Simulation summary

MoRuCo (P21/m) by GGA-PBEsol (remark: without LO-TO splitting) → highest-frequency Γ mode without LO–TO splitting 252 cm^-1
IrAsTe (Pca21), -0.75% uniaxial strain along [010] by HSE → lattice parameter a 6.174 Å, b lattice parameter 6.128 Å, lattice constant c 6.174 Å, D_calc 11.22 g/cm3, average distance from each atom to its closest neighbor 2.517 Å, shortest Te–X distance (X in the first shell) 2.593 Å; vs lab value: unstrained IrAsTe (pyrite type, Pa-3): density 11.19 g/cm³ (298 K, X-ray density)
hexagonal CdCaPH (No. 186) by WC → computed lowest direct band-gap energy E_dir 1.370 eV
Li2RhGa (F-43m), +1.2% biaxial strain in the (001) plane by GW (G₀W₀@PBEsol) → computed electronic band gap 0.00 eV
tetragonal bismuth arsenate (No. 88) by CHGNet 0.3.0 (machine-learned potential) → average volume per atom 13.1 Å3/atom; vs lab value: volume 12.58 Å³/atom (diffraction)
Ag7Cu (P4/mmm), -2% biaxial strain in the (110) plane by MACE-MPA-0 (machine-learned potential) → E_strained − E_unstrained 3.928 meV per atom, avg. in-plane stress (+ = tension) -1.952 GPa
trigonal V3S5Se (No. 156) by TM (remark: doubtful: it includes the strain energy of another functional's geometry) → formation enthalpy -0.96 eV atom⁻¹
triclinic RbKSe2O8F2 (No. 1) by HSE → computed lowest direct band-gap energy E_dir 5.691 eV